{"formula": "InH3", "sg": "R-3c, #167", "case": "at a pressure of 10 GPa", "xc": "WC", "volume per atom [A^3/atom]": 8.8}
{"formula": "MgMn4S3Se2", "sg": "R3m, #160", "xc": "MACE-MPA-0 (machine-learned potential)", "remark": "not the ground state", "volume per atom [A^3/atom]": 24.3}
{"formula": "FePt2Ni", "sg": "I4/mmm, #139", "xc": "BLYP", "volume per atom [A^3/atom]": 14.5}
{"formula": "CeCu2Si2", "sg": "I4/mmm, #139", "xc": "DFT (PBEsol)", "volume per atom [A^3/atom]": 15.8, "experiment": "volume = 16.59 Å³/atom (198 K, diffraction)"}